Computed values

Formula & Symmetry & Case & Functional & Remark & Result & measured \\
\hline
Li5PSe & P4/mmm & - & r2SCAN0 & - & calculated direct band gap 3.772 eV & - \\
antimonselite (antimony selenide) & - & under +4.5% shear between [001] and [010] & HSE06+D3 & - & CBM effective mass 0.28 mₑ & unstrained Sb2Se3 (Pnma): electron mass 2.2 m_e \\
NaMg$_2$InSe$_4$ & Aem2, No. 39 & - & PET-MAD-S 1.6+D3(BJ) (machine-learned potential) & - & E$_f$ -1.2 eV atom⁻¹ & - \\
FeCoIn & I4mm, No. 107 & - & DFT-r2SCAN & - & lowest Γ-point phonon frequency excluding acoustic modes (imaginary reported as negative) 141.3 cm⁻¹ & - \\
K$_2$Cu$_2$CrTe$_4$ & C2/m, No. 12 & - & DFT-r2SCAN & - & mass per unit volume 5.181 g/cm3; average distance from each atom to its closest neighbor 2.837 Å; lattice parameter a 15.55 Å; lattice parameter b 4.082 Å; unit cell dimension c 8.250 Å; lattice angle β of the conventional cell 110.1 ° & - \\
AgAlS$_2$ (silver aluminum sulfide) & Amm2, No. 38 & - & r2SCAN+D4 & doubtful: it includes the strain energy of another functional's geometry & E$_f$ -0.8 eV atom⁻¹ & - \\
cubic SrMoO3 & Pm-3m & - & AM05 & - & atomic volume 12 Å3/atom & - \\
C15H10O2 & P-1 & at 3 GPa & r2SCAN+D3(BJ) & - & atomic volume 8 Å3/atom & C15H10O2 (P-1) at ambient pressure: volume 9.78 Å³/atom (296 K, diffraction) \\
La$_2$MgN$_3$ & Immm, No. 71 & - & MACE-MPA-0 (machine-learned potential) & - & atomic volume 16 Å3/atom & - \\
Mn$_2$P (dimanganese phosphide) & I4/mcm, No. 140 & - & DFT-r2SCAN & - & mass per unit volume 7.372 g/cm3; average distance from each atom to its closest neighbor 2.264 Å; lattice parameter a 5.137 Å; unit cell dimension c 4.809 Å; mean bond length between the P site and its 10 nearest neighbours 2.292 Å & Mn2P (phase not stated): density 6.32 g/cm³ (hexagonal) \\
FeAuSb$_4$ & P2/m, No. 10 & ε$_{biax}$ = +1.5% in the (001) plane & PET-OMat-S (machine-learned potential) & - & atomic volume 24 Å3/atom & - \\
In$_2$CS & I-42d, No. 122 & uniaxially strained by +4.5% along [110] & TASK & - & CBM effective mass 0.12 mₑ & - \\
ordered Zr$_2$Al$_{0.5}$In$_{0.5}$ & Cm, No. 8 & - & PET-OMat-S (machine-learned potential) & - & atomic volume 22 Å3/atom & - \\
Cs$_2$Ag$_2$ZrSe$_4$ & C222, No. 21 & 50% unlike-species pairs, C222 ordering & DFT-r2SCAN & - & relative energy vs. the C222 ordering with 100% heteroatomic pairs 36.31 meV atom⁻¹ & - \\
CoPt2Pd3 & R32 & - & DFT-PBEsol & - & mass per unit volume 14.95 g/cm3; average distance from each atom to its closest neighbor 2.705 Å; lattice parameter a 4.694 Å; unit cell dimension c 13.42 Å; mean bond length between the Pt site and its 12 nearest neighbours 2.721 Å & - \\
ZnScBi & P4/nmm, No. 129 & - & DFT-r2SCAN & - & atomic volume 24 Å3/atom & - \\
ordered In$_{0.6}$Al$_{0.4}$P & C2/m, No. 12 & - & DFT-r2SCAN & - & E$_f$ -0.2 eV atom⁻¹ & - \\
TiNiGe & P-62m & at 10 GPa & DFT-PBEsol & - & mean density of states in a window of roughly ±0.2 eV centred on E$_F$ 0.637 states/eV per atom & - \\
Ti$_4$FeRh & P4/mmm, No. 123 & - & SevenNet-0 (machine-learned potential) & without LO-TO splitting & highest phonon wavenumber at q = 0 (without LO–TO splitting) 243 cm⁻¹ & - \\
NiWSe$_4$ & P2/c, No. 13 & uniaxially strained by -0.75% along [100] & DFT-r2SCAN & - & distance from nickel to the furthest atom in its first coordination sphere 2.452 Å; mean strain normal to the load axis 0.290 % & - \\
YLuBi2 & P4/mmm & on the lattice of YUBi2 & DFT-HSE06 & - & mean density of states in a window of roughly ±0.2 eV centred on E$_F$ 0.078 states/eV per atom & - \\
Ti2GaC MAX phase & P63/mmc & - & LAK & - & calculated bandgap 0.0 eV & - \\
YCuSn$_2$S$_4$ & P2/m, No. 10 & - & DFT-PBEsol & doubtful: the gap is so narrow that the bands may be inverted & CBM effective mass 0.45 mₑ & - \\
Sr$_2$SnO$_4$ (strontium orthostannate) & P2$_1$/c, No. 14 & - & DFT-PBEsol & - & atomic volume 16 Å3/atom & - \\
Ca$_3$Mg & Cmcm, No. 63 & - & MACE-MPA-0 (machine-learned potential) & - & atomic volume 38 Å3/atom & - \\
CsTcF6 & R-3m & +3% biaxial strain in the (0001) plane & PET-OMat-S (machine-learned potential) & - & E$_{strained}$ − E$_{unstrained}$ 1.532 meV atom⁻¹; mean in-plane normal stress in the tension-positive convention 0.361 GPa & - \\
Lu$_2$Co$_3$NiSi$_4$ & Ibam, No. 72 & 50% unlike-species pairs, Ibam ordering & DFT-PBEsol & - & mean density of states in a window of roughly ±0.4 eV centred on E$_F$ 0.638 states/eV per atom; relative energy E$_{rel}$ (reference: C222 ordering) 1.392 meV atom⁻¹ & - \\
L10 VRh & - & under +3.38% shear between [110] and [001] & DFT-HSE06 & - & calculated bandgap 0.0 eV & - \\
Sn3SSeTe & #12 & C2 ordering, 57% unlike pairs & PET-OMAD-S (machine-learned potential) & - & Voigt–Reuss–Hill shear modulus 22.94 GPa; VRH-averaged elastic modulus E 59.66 GPa; highest zone-center phonon frequency of the computed cell 166.2 cm⁻¹; relative energy E$_{rel}$ (reference: Imm2 ordering) -6.461 meV atom⁻¹; ν$_{VRH}$ 0.300; longitudinal sound speed in the polycrystalline material 3.626 km/s & - \\
AuRhGeS$_4$ & Imma, No. 74 & ε$_{biax}$ = -1.5% in the (100) plane & DFT-r2SCAN & - & E$_{strained}$ − E$_{unstrained}$ 4.904 meV atom⁻¹; mean in-plane normal stress in the tension-positive convention -2.783 GPa & - \\
PbSb$_2$O$_6$ (lead metaantimonate) & P-31m, No. 162 & ε$_{biax}$ = -3% in the (0001) plane & PBE0@PBE & - & calculated bandgap 4.4 eV & unstrained PbSb2O6 (P-31m): band gap 3.54 eV (powder, UV-vis diffuse reflectance) \\
Cs$_2$S$_5$ (dicesium pentasulfide) & C2/m, No. 12 & - & PET-OMAD-S (machine-learned potential) & - & bulk elastic modulus 19 GPa & - \\